Simulation summary

Compound  Symmetry  Case  measured  Method  Remark  Result
Mo1 O8 Sn3  Cmmm  -  -  DFT (PBE)  doubtful: it includes the strain energy of another functional's geometry  formation enthalpy -1.7 eV per atom
B1 Ga1 P2  P3m1  (11-20) surface, 8.8 Å thick film  -  HSE06@PBE  -  electron affinity 4.0 eV
ordered ZnS0.5Se0.5  P3m1  (11-20) surface, 5.9 Å thick film  -  DFT (PBE)  -  surface energy σ 0.3 J/m2
As1 S12 Se11 Ta12  P31m  -  -  PBE+D3(BJ)  doubtful  near-Fermi-level density of states (DOS, window half-width ≈ 0.4 eV) 0.658 states/eV per atom
Ga4PAs2Sb  I-4  -  -  DFT (PBEsol)  -  unit-cell edge length a 5.726 Å; c-axis length 11.39 Å
Mo3 Se3 Tl1  P6_3/m  indium-for-thallium substitution, 1 in every 4 substituted  -  DFT (r2SCAN)  doubtful: it includes the strain energy of another functional's geometry  energy of substitution 0.5 eV
monoclinic gallia  -  (1 0 0) surface, 5.9 Å thick film  electron affinity = 4 eV (single crystal, (100) face, photoemission spectroscopy)  PBE+D3(BJ)  -  electron affinity 4.6 eV
Al1 Ga1 In1 Sc1 Se6  R3  -  -  DFT (PBE)  doubtful: it includes the strain energy of another functional's geometry  formation enthalpy -0.8 eV per atom
N1 Ru1 W1  P4/nmm  -  -  r²SCAN+rVV10  -  atomic volume 11 Å^3/atom
C3 Mo2 W1  Cm  (0 1 0) surface, 7.2 Å thick film  -  DFT (r2SCAN)  -  calculated bandgap 0.0 eV
MnGe  P213  (001) surface, 9.5 Å film  -  DFT (r2SCAN)  -  net spin moment 1.4 μB per atom
Zn3CdO4  P-43m  -  -  DFT (r2SCAN)  -  directionally averaged hole effective mass (harmonic mean) 0.401 m_e; VRH shear modulus G 31.51 GPa; Young's modulus E in the Hill approximation 87.83 GPa; ω_max(Γ) of the simulation cell 526.0 cm⁻¹; excess enthalpy over a mechanical mixture of F-43m ZnO and F-43m CdO 23.44 meV/atom; polycrystalline Poisson's ratio ν (Hill average) 0.394
TiW4  C2/m  -  -  DFT (PBE)  doubtful: it includes the strain energy of another functional's geometry  formation enthalpy 0.0 eV per atom
F1 N1 Sr1 Zn1  P4/nmm  (1 0 0) surface, 3.7 Å thick film  -  DFT (r2SCAN)  -  calculated direct gap E_g,dir 1.175 eV
CdI2-type hafnium disulphide  -  -  -  SCAN  doubtful: it includes the strain energy of another functional's geometry  formation enthalpy -1.8 eV per atom
ordered In0.5Ga0.5P0.5As0.5  P3m1  (11-20) surface, 6.1 Å thick film  -  PBE+D4  -  calculated bandgap 0.8 eV